| crystal | space group | system | method | remark | result | experiment |
|---|---|---|---|---|---|---|
| MnPd | P4/mmm | -0.75% uniaxial strain parallel to [001] | LDA | - | DOS within ~0.4 eV of E_F 0.560 states/eV per atom; max. atomic spin moment m_s 3.690 μ_B | unstrained MnPd (CuAuI type, P4/mmm): ordered moment 4.4 μB (for Mn, 298 K, neutron diffraction) |
| Ca2ScSbO6 | P4/mmm | - | MS2 | - | average electron effective mass 0.37 m₀ | - |
| NiAs-type MgTe | P63/mmc | -1% uniaxial strain along [11-20] | PBEsol | - | mean atomic volume 25.7 Å^3/atom | unstrained MgTe (P63mc): volume 32.42 Å³/atom (diffraction) |
| CdHg3Zn4Se8 | P3m1 | +1.6% isotropic strain within the (10-10) plane | HSE06 | - | calculated electronic band gap 0.57 eV | - |
| Pb7SnS6Se2 | C2/m | - | PET-OMAD-S (machine-learned potential) | - | mean atomic volume 26.1 Å^3/atom | - |
| Cu2CoAl2 | I4/mmm | - | r2SCAN | - | crystal density 6.208 g/cm³; mean NN distance 2.482 Å; unit cell dimension a 3.123 Å; lattice parameter c 13.17 Å; avg. NN distance at the Cu site (14 neighbors) 2.723 Å | - |
| Ir4Mn | C2/m | - | rMS-RPBEl | - | calculated electronic band gap 0.00 eV | - |
| PbWS2Se2 | C2/m | - | rVV10 | - | DOS within ~0.2 eV of E_F 0.477 states/eV per atom | - |
| Rb3KIn4P4H4 | R3m | - | r2SCAN | - | formation energy from the elements -0.42 eV atom⁻¹ | - |
| CaAc2O4 | I4/mmm | - | SevenNet-0 (machine-learned potential) | - | mean atomic volume 17.4 Å^3/atom | - |
| Cs2K3AuO2Te | P-4m2 | - | r2SCAN | - | mean atomic volume 33.9 Å^3/atom | - |
| Co5Ge | P-3m1 | under an applied pressure of 2.5 GPa | HSE06 | - | mean atomic volume 11.8 Å^3/atom | - |
| ordered In0.625Ga0.375Bi | C2/m | - | HSE06 | doubtful | DOS within ~0.4 eV of E_F 0.518 states/eV per atom | - |
| C14H24Si2 | C2/m | under an applied pressure of 1 GPa | r2SCAN+D3(BJ) | - | mean atomic volume 8.8 Å^3/atom | C14H24Si2 (C2/m) at ambient pressure: volume 10.27 Å³/atom (173 K, diffraction) |
| C13H12N2O2 | P-1 | +2.4% biaxial strain in (001), no Poisson relaxation | rVV10 | - | strain-induced change in total energy 0.726 meV/atom; half-trace of the in-plane stress tensor (compression negative) 0.481 GPa | - |
| Ag2InSbSe4 | Fmmm | - | r2SCAN | - | DOS within ~0.4 eV of E_F 0.403 states/eV per atom; energy relative to the ordered I-4m2 structure 53.37 meV/atom | - |
| C10H5ClF2P2OS | P-1 | - | rVV10 | doubtful | average electron effective mass 4.26 m₀ | - |
| Zn2SnGeAs4 | Ama2 | - | r2SCAN | - | DOS within ~0.4 eV of E_F 0.099 states/eV per atom; energy relative to the ordered I-4 structure 37.81 meV/atom | - |
| Fe5Ge2 | C2/m | ferromagnetic configuration | r2SCAN | - | mean atomic volume 12.5 Å^3/atom | - |
| Mo2Ta2S5Te3 | P3m1 | - | rVV10 | - | mean atomic volume 22.0 Å^3/atom | - |
| SrCaNi8Sn4 | I422 | - | r2SCAN | - | calculated electronic band gap 0.00 eV | - |
| NaCoRhF6 | P312 | - | PBEsol | - | mean atomic volume 13.1 Å^3/atom | - |
| IrCu4Ag | P3m1 | +2% uniaxial strain parallel to [11-20] | BEEF-vdW | - | strain-induced change in total energy 1.708 meV/atom; applied uniaxial stress (σ > 0 for tension) 2.267 GPa | - |
| BaZrS4 | C2/c | - | HSE06 | - | crystal density 3.272 g/cm³; mean NN distance 2.393 Å; unit cell dimension a 7.110 Å; b-axis lattice constant 17.88 Å; lattice parameter c 5.719 Å; interaxial angle β in the conventional cell 94.85 ° | - |
| CuBC4N4 | P-43m | - | HSE06 | - | calculated electronic band gap 4.81 eV | - |
| MnCo2Al | P4/mmm | - | PBEsol+DMFT | - | max. long-lived d moment (PM state) 3.281 μ_B; maximum instantaneous local moment of a d shell 3.493 μ_B | - |
| Zr2Si | I4/mcm | -0.75% uniaxial strain parallel to [001] | LDA | - | DOS within ~0.2 eV of E_F 0.524 states/eV per atom | - |
| ZrPt6Ag | P4/mmm | +1.2% isotropic strain within the (001) plane | vdW-DF | - | DOS within ~0.2 eV of E_F 0.900 states/eV per atom | - |
| LaYFe2CSi2 | Cm | -2.4% uniaxial strain parallel to [010] | WC | - | DOS within ~0.2 eV of E_F 0.445 states/eV per atom | - |
| ZrNbGe2 | P-6m2 | under an applied pressure of 5 GPa | LDA | - | DOS within ~0.2 eV of E_F 0.529 states/eV per atom; avg. Fermi velocity v_F 5.097 10⁵ m/s | - |
| Ho2CN2O2 | P-3m1 | under an applied pressure of 10 GPa | r2SCAN | - | mean atomic volume 12.9 Å^3/atom | - |
| Co2CuPtPd2Si6 | Pm | - | r2SCAN | doubtful: the cells may differ in a second way, such as a distortion that only some of them made, so their differences needn't come from the stated change | formation energy from the elements -0.26 eV atom⁻¹ | - |